First-principles data

formula; symmetry; functional; volume [Å³/atom]; experiment
Cu₂O₃Ti; C2/m; HSE06; 11.6; -
Cl₆Lu₂Rb; Fm3̄m; r²SCAN; 30.8; -
BaNi₂Si₄; I4/mmm; PBE; 19.6; -
MgMn₅O₈; I4̄m2; r2SCAN+U; 11.1; -
Bi₂STe; P3m1; r²SCAN; 32.5; -
LiMnO₄Pd₂; Cccm; HSE06; 11.4; -
Rb2PtHg; Fm-3m; r²SCAN; 33.2; -
AsMn₂Ni₂Sb; P4̄m2; r²SCAN; 15.9; -
CrMnFe4As2; P21/m; r²SCAN; 14.0; -
BaSrTe₄; I422; r2SCAN+rVV10; 36.6; -
SrF2; Pnma; HSE06; 14.9; SrF2 (Fm-3m): volume = 15.54 Å³/atom (diffraction)
Ag₃S₃Sb; R3; r2SCAN+rVV10; 25.0; Ag3S3Sb (R3c): volume = 21.91 Å³/atom (diffraction)